According to PBE, Co3S4 [Fd-3m] (+1.6% uniaxial strain along [001]) has a density of states N(E) averaged over approximately E_F ± 0.4 eV of 0.670 states/eV per atom, a strain energy of 1.454 meV/atom and a σ (uniaxial, tension positive) of 2.242 GPa.
According to PBEsol, GeSiN2O [Cc, monoclinic] ((001)-plane biaxial strain: +1.5%) has a largest O–ligand distance in the first coordination shell of 1.776 Å and an out-of-plane strain ε_⊥ for the (001) orientation of -0.365 %.
At the PBE level, Rb3AuO2 [R-3c] (remark: doubtful) shows a hole eff. mass (directional harmonic avg.) of 4.707 m0.
According to PBE, Pt4Zn3Ga3 [P2/m, monoclinic] (+2.4% biaxial (001) strain at constant perpendicular cell length) has an average distance from each atom to its closest neighbor of 2.581 Å, a minimum first-shell coordination distance d_min of Pt of 2.542 Å and a largest Pt–ligand distance in the first coordination shell of 3.100 Å.
According to PBE, GeSi3 [R3m, rhombohedral] (+2% biaxial (0001) strain at constant perpendicular cell length) (remark: without LO-TO splitting) has a highest optical phonon frequency at Γ of 461 cm-1. In the lab, Si0.75Ge0.25 (diamond-type random alloy, Fd-3m) shows a highest zone-centre phonon of 502 cm⁻¹ (film, 300 K, Raman scattering).
At the WC level, Zn2InAl3O8 [R-3m, rhombohedral] shows a computed energy gap of 2.76 eV.
According to PBE, a 2D slab of MoSeTe has an average in-plane Young's modulus of the sheet of 87.68 N/m.
According to PBEsol, LaAg2Al3 [P6/mmm, hexagonal] has a compression modulus of 93 GPa.
According to PBEsol0, Na5Cl4Br [I4/mmm, tetragonal] (with the lattice vectors of Ag5Cl4Br) has a computed energy gap of 7.01 eV.
According to LDA, SrAl2ZrO6 [R32, rhombohedral] (remark: doubtful: it includes the strain energy of another functional's geometry) has an E_f of -3.64 eV/atom.
According to PBEsol, cubic SrZrO3 [Pm-3m, cubic] has a G_Hill of 94.64 GPa, a Hill-averaged Young's modulus of 238.3 GPa, an elastic constant C11 of 343.5 GPa, an elastic constant C12 of 75.26 GPa and an elastic constant C44 of 74.70 GPa. Experiment gives SrZrO3 (perovskite, Pnma) a Young's modulus of 170 GPa.
At the PET-OMAD-S (machine-learned potential) level, HfTaNb2N4 [P2/m, monoclinic] shows a V/N of 10.7 A^3/atom.
According to r²SCAN, AuCu3Sn4 [Pmma, orthorhombic] has a V/N of 19.8 A^3/atom.
At the LDA level, Pb2ZrTiO6 [Amm2, orthorhombic] shows a unit-cell parameter a of 3.987 Å, a b of 7.944 Å, a c of 8.248 Å, a theoretical density of 8.257 g/cc, an average distance from each atom to its closest neighbor of 2.027 Å and a minimum first-shell coordination distance d_min of Zr of 1.970 Å.
At the PBE level, Ga2BC2 [I4/mmm, tetragonal] shows a V/N of 11.3 A^3/atom.
At the PBEsol level, Au4NF [P-43m, cubic] (remark: without LO-TO splitting) shows a highest optical phonon frequency at Γ of 668 cm-1.